First-principles data

We ran SevenNet-0 (machine-learned potential) on Rb2NaFeH6 [P-3m1] and found that its bulk modulus is 14 GPa.
When GeSi5 [P-3m1] (uniaxially strained by +1% along [0001]) is calculated with r²SCAN (remark: without LO-TO splitting), the highest Γ-point phonon frequency is 508 cm⁻¹.
When Hf4Nb3C6 [R-3m] is calculated with PET-OMAD-S (machine-learned potential), the min. optical phonon freq. at Γ (imag. as negative) is -30.82 cm⁻¹.
When ScAgS2 [P3m1] is calculated with GGA-PBEsol, the low-frequency dielectric constant is 18.4.
We ran r²SCAN on Cr2P [Fm-3m] and found that its net magnetization is 2.06 μB per atom.
When Ti2IrPtCu2Al2 [P-4m2] is calculated with DFT-LDA, the density of states N(E) averaged over approximately EF ± 0.2 eV is 0.646 states/eV per atom.
We ran rev-vdW-DF2 on N3Br [Cmc2_1] (at a pressure of 4 GPa) and found that its computed minimum direct band gap is 1.293 eV.
We ran GGA-PBEsol on ZrTiMoCo [P4mm] and found that its orbital moment m_orb of the most strongly magnetic element is 0.029 Bohr magnetons.
We ran GGA-PBEsol on FeMn2Ni [P2/m] (on the lattice of FePd2Ni) and found that its average distance from each atom to its closest neighbor is 2.604 Å and its average Mn-site bond length (12 nearest neighbors) is 2.639 Å.
When As2O3 [P6_3mc] is calculated with TM, the hole conductivity effective mass (directional harmonic mean) is 2.350 mₑ.
When Ba3Ga2Ge2 [Immm] is calculated with AM05, the density of states N(E) averaged over approximately EF ± 0.2 eV is 0.416 states/eV per atom.
When Mg5Y3 [I4/mmm] is calculated with HSE, the volume is 26.3 Å3/atom.
We ran optPBE-vdW on Pb2CdSnSe4 [P3m1] and found that its hole conductivity effective mass (directional harmonic mean) is 0.586 mₑ.
When Ti6NiPt [Pm-3] is calculated with PET-OMat-S (machine-learned potential), the volume is 15.6 Å3/atom.
We ran GGA-PBEsol on zircon-type BiVO4 (biaxial ε∥ = -2.4%, (001) plane) and found that its hole conductivity effective mass (directional harmonic mean) is 0.672 mₑ, its E(ε) − E(0) is 11.33 meV per atom and its average in-plane normal stress (+ tensile, − compressive) is -5.250 GPa.
When wurtzite-stannite Cu2MnGeSe4 is calculated with r²SCAN, the net magnetization is 0.62 μB per atom.
When Sn4S3Se [Amm2] (at a pressure of 1.5 GPa) is calculated with GW (G0W0 from HSE06), the computed VBM–CBM gap is 0.52 eV. Experimentally, SnS0.75Se0.25 (alloy, orthorhombic, Pnma) has a smallest direct gap of 1.2 eV (film, UV-Vis transmission).
We ran r²SCAN on In3AlP2Sb2 [Amm2] and found that its a is 4.346 Å, its b is 8.616 Å, its c lattice constant is 12.28 Å, its theoretical density is 4.891 g/cc, its average distance from each atom to its closest neighbor is 2.572 Å and its shortest center-to-vertex distance in the P coordination polyhedron is 2.441 Å.
We ran RPA@r2SCAN on NiAgAl2 [Imm2] and found that its formation energy from the elements is -0.17 eV per atom.
We ran GGA-PBEsol on Cr2Pt9Cu [P4/mmm] and found that its a is 3.852 Å, its c lattice constant is 11.55 Å, its theoretical density is 18.64 g/cc and its average distance from each atom to its closest neighbor is 2.707 Å.
We ran AM05 on Pt5Al6 [Immm] and found that its density of states N(E) averaged over approximately EF ± 0.4 eV is 0.312 states/eV per atom.
When Ca2AlGaN2 [P4mm] is calculated with SevenNet-0 (machine-learned potential), the formation energy from the elements is -0.77 eV per atom.
We ran HSE on La2CoNiC [P4/mmm] and found that its min. optical phonon freq. at Γ (imag. as negative) is -37.14 cm⁻¹.
We ran LDA+SOC on Co3Ni [R-3m] (-1.5% biaxial strain in the (0001) plane) and found that its net magnetization is 1.29 μB per atom.